{"compound": "monoclinic Al₂GaTe₃", "space_group": "No. 12", "method": "HSE06", "calculated minimum direct energy gap [eV]": 2.08}
{"compound": "orthorhombic BiBaO₂Cl", "space_group": "No. 63", "method": "HSE06", "calculated energy gap [eV]": 4.4, "expt.": "band gap = 3.71 eV (powder, UV-vis diffuse reflectance)"}
{"compound": "triclinic CuLu₈Ge₃O₂₀", "space_group": "No. 1", "method": "HSE06", "calculated minimum direct energy gap [eV]": 1.85}
{"compound": "Sc₂MgSe₄ spinel", "method": "HSE06", "calculated minimum direct energy gap [eV]": 2.01, "calculated E_g (with SOC) [eV]": 1.86, "expt.": "band gap = 2.3 eV (powder, optical absorption), optical gap = 2.3 eV (a weak edge, below a stronger one near 2.8 eV, at 295 K, from a Tauc plot of absorption, on a powder)"}
{"compound": "monoclinic PbCa₁₅Ge₁₆O₄₈", "space_group": "No. 8", "method": "r²SCANh", "net magnetic moment μ [μB/atom]": 0.0}
{"compound": "CsCl-type TlLa", "system": "(2 2 1) surface plane", "method": "r2SCAN", "electron work function [eV]": 3.2}
{"compound": "Cu3PO4", "space_group": "P-3m1", "method": "a learned potential, harmonic, on a structure that the potential relaxed and DFT didn't", "MLIP-predicted lowest ω_opt(Γ) (< 0 if imaginary) [cm^-1]": 27, "ML-potential frequency of the top Gamma-point phonon excluding the LO shift [cm^-1]": 1074, "lowest vibrational wavenumber among modes that double the unit cell (machine-learned force field, negative when imaginary) [cm^-1]": 29, "most negative phonon frequency (MLIP, 0 if no imaginary modes) [cm^-1]": 0, "maximum phonon frequency (machine-learning potential) [cm^-1]": 1131, "average phonon frequency from a machine-learning interatomic potential [cm^-1]": 379}
{"compound": "CdGeSbAs", "space_group": "Cc", "method": "r²SCAN+rVV10", "G [GPa]": 26, "modulus of elasticity [GPa]": 68}
{"compound": "orthorhombic ZnNa₂Si₂O₆", "space_group": "No. 43", "method": "DD-r²SCANH with spin-orbit coupling", "calculated energy gap [eV]": 8.4}
{"compound": "YCrB4-type AlYbB₄", "method": "PBEsol", "calculated density [g/cm³]": 6.92, "energy above the convex hull of competing phases [meV per atom]": -50, "density of states at the Fermi level [per eV per atom]": 0.31}
{"compound": "monoclinic Ta₂FeS₆", "space_group": "No. 8", "method": "r²SCAN+rVV10", "E_exf [meV/Å²]": 21.97}
{"compound": "jagüéite (Pd₃Cu₂Se₄)", "method": "r²SCAN+rVV10", "remark": "with most of the surface rearranged", "equilibrium crystal shape (ECS) elongation": 1.04, "Wulff shape flatness": 1.08, "largest {hkl} Wulff area fraction [%]": 17, "area-weighted mean surface energy from the Wulff construction [J/m²]": 0.88, "formation energy ΔE_f for a 5 nm crystallite [eV/atom]": -0.170, "particle sphericity from the Wulff construction": 0.95}